Calculations on Nb2ZrHfO8 (space group Amm2) (-2% isotropic strain within the (001) plane) with PET-MAD-S 1.6 (machine-learned potential) yield an E_strain of 15.84 meV per atom and an average in-plane stress (tensile positive) of -12.03 GPa.
With PBEsol, we obtain for AlLuO3 (space group P63/mmc) ((10-10) in-plane biaxial strain of -1.5%, no out-of-plane cell relaxation) an E_strain of 7.821 meV per atom and an average in-plane stress (tensile positive) of -7.116 GPa.
With PBEsol, we obtain for B2 AlRu (space group Pm-3m) (remark: without LO-TO splitting) a highest Γ-point phonon frequency of 322 1/cm.
Calculations on Ge2HfTiO6 (space group Fm-3m) with HSE06 yield a calculated lowest direct bandgap of 2.954 eV.
Calculations on Sn2Ge2STe3 (space group Cm) with revPBE yield a reciprocal of the direction-averaged inverse hole effective mass of 0.127 m0.
With PBEsol, we obtain for PtTi3Si4 (space group Pm) (-1% isotropic strain within the (001) plane) an average volume per atom of 14.4 Å^3/atom.
Calculations on SnGe (space group Pmma) (+1.6% axial strain in the [100] direction) with PBEsol yield an electronic DOS in a window of about ±0.2 eV centered on the Fermi energy of 0.109 states/eV per atom, an E_strain of 1.448 meV per atom and a stress along the uniaxial loading direction (positive for tension) of 1.085 GPa.
Calculations on NbMn3Na2O8 (space group R-3m) with WC (remark: not the ground state; doubtful: it includes the strain energy of another functional's geometry) yield a formation energy per atom of -1.99 eV per atom.
With LDA, we obtain for MgGeN2 (space group R3m) a formation energy per atom of -0.63 eV per atom.
With HSE06@PBE, we obtain for an isolated sheet of SnS a calculated electronic band gap of 1.89 eV.
With MACE-MPA-0 (machine-learned potential), we obtain for Sn6Cu2Ni3Co (space group P-3m1) a single-crystal elastic constant C44 of 53.47 GPa.
With PET-OMat-S (machine-learned potential), we obtain for C15 Pd2Sr a lowest q = 0 optical phonon frequency ν_opt (minus sign if imaginary) of 80.15 1/cm.
With r²SCAN, we obtain for Zn3CdS2Te2 (space group Cmm2) (-1% isotropic strain within the (010) plane) a longest Cd–X distance (X = first-shell neighbor) of 2.747 Å and an out-of-plane strain ε⊥ for the (010) orientation of 0.797 %.
With PBEsol, we obtain for Si2COS (space group Cc) (ε = -2.4% along [010], all other strain components zero) (remark: doubtful) an electron effective mass of 0.64 m0.
Calculations on V2NiRb4O6 (space group C2/m) with PBE+U yield a largest on-site spin moment of 1.760 Bohr magnetons.
With SevenNet-l3i5 (machine-learned potential), we obtain for AlHgCaLi (space group F-43m) a formation energy per atom of -0.26 eV per atom.
Calculations on PbSbCl (space group P3m1) with PBE (remark: without LO-TO splitting) yield a highest Γ-point phonon frequency of 137 1/cm.
Calculations on Tl3V4O8 (space group Pmmn) with PBE+U yield a magnetic moment of 0.40 μ_B/atom.
With r²SCAN, we obtain for FeBiS3 (space group R3m) (P = 8 GPa) an electronic DOS in a window of about ±0.2 eV centered on the Fermi energy of 0.438 states/eV per atom, a near-EF spin polarization of -40.51 % and a largest on-site spin moment of 2.280 Bohr magnetons.
Calculations on CuPt-ordered InGaAs2 (space group R3m) (-2% biaxial strain in the (0001) plane) with PBEsol yield an average volume per atom of 24.7 Å^3/atom.
Calculations on MoWSeTe3 (space group Pm) with LAK (remark: doubtful: it includes the strain energy of another functional's geometry) yield a formation energy per atom of -0.12 eV per atom.
Calculations on Pt2CoFe9 (space group P2/m) with r²SCAN yield a magnetic moment of 2.35 μ_B/atom.
With r²SCAN, we obtain for GaAl3Ta2Sc2Si4 (space group C2) ((001) in-plane biaxial strain of -3%, no out-of-plane cell relaxation) an electronic DOS in a window of about ±0.4 eV centered on the Fermi energy of 0.578 states/eV per atom.
With PBE0@PBE, we obtain for ZrO2 (space group P42/nmc) a calculated electronic band gap of 6.78 eV. In the lab, it shows a band gap of 5.8 eV (tetragonal).
Calculations on high quartz (SiO2) ((10-10) in-plane biaxial strain of +2.4%, no out-of-plane cell relaxation) with BLYP yield a calculated lowest direct bandgap of 5.668 eV. In experiments on unstrained SiO2 (P42/mnm), the optical gap is 8.75 eV (single crystal, 290 K, optical absorption threshold).
With PBE, we obtain for HfZrTi2N4 (space group Pmm2) an electronic DOS in a window of about ±0.2 eV centered on the Fermi energy of 0.275 states/eV per atom.
With PET-MAD-S 1.6 (machine-learned potential), we obtain for AlBN2 (space group P3m1) (-2% isotropic strain within the (0001) plane) an average volume per atom of 7.9 Å^3/atom.
Calculations on MnB2 (space group P6/mmm) (-1.2% isotropic strain within the (11-20) plane) with PBE (remark: not the ground state) yield a lowest q = 0 optical phonon frequency ν_opt (minus sign if imaginary) of 379.1 1/cm.
Calculations on InNaCs2Cl6 (space group Fm-3m) with r²SCAN yield an average volume per atom of 29.4 Å^3/atom.
Calculations on AgW3 (space group P2/m) ((010) in-plane biaxial strain of +3%, no out-of-plane cell relaxation) with r²SCAN yield an electronic DOS in a window of about ±0.2 eV centered on the Fermi energy of 0.681 states/eV per atom.
Calculations on FeCoB (space group Ima2) (-1% biaxial strain in the (001) plane) with PBE yield a magnetic moment of 1.03 μ_B/atom.
With PBE, we obtain for Hf2TiNbO8 (space group P2/m) a calculated electronic band gap of 0.00 eV.